DFT results

DFT (PBEsol) predicts that Ti2GaCuO6 in R3, rhombohedral has an a-axis lattice constant of 5.050 Å, a lattice constant c of 13.67 Å, a calculated density of 5.364 g/cc, a mean nearest-neighbor separation of 1.905 Å, a shortest Ti nearest-neighbour distance of 1.887 Å and a distance from Ti to its farthest first-shell neighbor of 2.090 Å.
HSE06 hybrid DFT gives ordered Cd0.5Zn0.5Te in P-4m2, tetragonal (+3% uniaxial strain along [110]) an a-axis lattice constant of 4.521 Å, a lattice constant c of 6.320 Å, a calculated density of 5.569 g/cc, a mean nearest-neighbor separation of 2.725 Å, a shortest Cd nearest-neighbour distance of 2.829 Å and a distance from Cd to its farthest first-shell neighbor of 2.829 Å.
DFT (PBEsol) gives NdMgPO in R-3m an a-axis lattice constant of 4.047 Å, a lattice constant c of 30.90 Å, a calculated density of 4.898 g/cc and a mean nearest-neighbor separation of 2.384 Å.
r2SCAN meta-GGA gives BiGa2Sb in P-4m2, tetragonal (P-4m2 order with 17% unlike pairs) an a-axis lattice constant of 4.418 Å, a lattice constant c of 24.93 Å, a calculated density of 6.417 g/cc and a mean nearest-neighbor separation of 2.699 Å.
r2SCAN meta-GGA predicts that V2NbP in Cmcm, orthorhombic has an a-axis lattice constant of 3.300 Å, a unit-cell parameter b of 9.225 Å, a lattice constant c of 7.354 Å, a calculated density of 6.698 g/cc, a mean nearest-neighbor separation of 2.416 Å and a shortest V nearest-neighbour distance of 2.361 Å.
HSE06 hybrid DFT predicts that K2Se5 in C2/m (at 1 GPa) has an a-axis lattice constant of 10.48 Å, a unit-cell parameter b of 8.234 Å, a lattice constant c of 5.067 Å, a calculated density of 3.982 g/cc, a mean nearest-neighbor separation of 2.669 Å and a shortest Se nearest-neighbour distance of 2.353 Å.
r2SCAN meta-GGA gives Cu2Ni5Ti in I4/mmm, tetragonal an a-axis lattice constant of 3.597 Å, a lattice constant c of 13.79 Å, a calculated density of 8.719 g/cc, a mean nearest-neighbor separation of 2.483 Å, a shortest Ti nearest-neighbour distance of 2.502 Å and a distance from Ti to its farthest first-shell neighbor of 2.543 Å.
r2SCAN meta-GGA predicts that YNi2Ga in P63/mmc (-3% biaxial strain in the (0001) plane) has an a-axis lattice constant of 3.986 Å, a lattice constant c of 9.143 Å, a calculated density of 7.286 g/cc, a mean nearest-neighbor separation of 2.486 Å, a shortest Ga nearest-neighbour distance of 2.367 Å and a distance from Ga to its farthest first-shell neighbor of 2.367 Å.
r2SCAN meta-GGA gives ZnTe in P6_3mc, hexagonal (+1% biaxial strain in the (0001) plane) an a-axis lattice constant of 4.358 Å, a lattice constant c of 14.09 Å, a calculated density of 5.533 g/cc, a mean nearest-neighbor separation of 2.651 Å, a shortest Te nearest-neighbour distance of 2.644 Å and a distance from Te to its farthest first-shell neighbor of 2.663 Å. In the lab, unstrained ZnTe (sphalerite type, F-43m) shows a density of 5.641 g/cm³ (298 K, X-ray diffraction).
DFT (PBEsol) predicts that GdCu2 in Imma has an a-axis lattice constant of 4.279 Å, a unit-cell parameter b of 6.755 Å, a lattice constant c of 7.210 Å, a calculated density of 9.062 g/cc, a mean nearest-neighbor separation of 2.621 Å and a shortest Cu nearest-neighbour distance of 2.466 Å. When it is measured, a = 4.32, b = 6.858, c = 7.33 Å (orthorhombic, distorted AlB2-type, diffraction, on the paper's own axes).
DFT (PBEsol) predicts that Cu3FeC6N6 in P-31m, trigonal (-1% biaxial strain in the (11-20) plane) has an a-axis lattice constant of 6.558 Å, a lattice constant c of 6.867 Å, a calculated density of 2.562 g/cc, a mean nearest-neighbor separation of 1.330 Å, a shortest Fe nearest-neighbour distance of 1.857 Å and a distance from Fe to its farthest first-shell neighbor of 1.857 Å.
r2SCAN meta-GGA predicts that ordered CuBS1.5Se0.5 in Pc, monoclinic (+3% uniaxial strain along [100]) has an a-axis lattice constant of 5.960 Å, a unit-cell parameter b of 7.104 Å, a lattice constant c of 5.855 Å, a calculated density of 4.498 g/cc, a mean nearest-neighbor separation of 2.045 Å and a shortest S nearest-neighbour distance of 1.943 Å.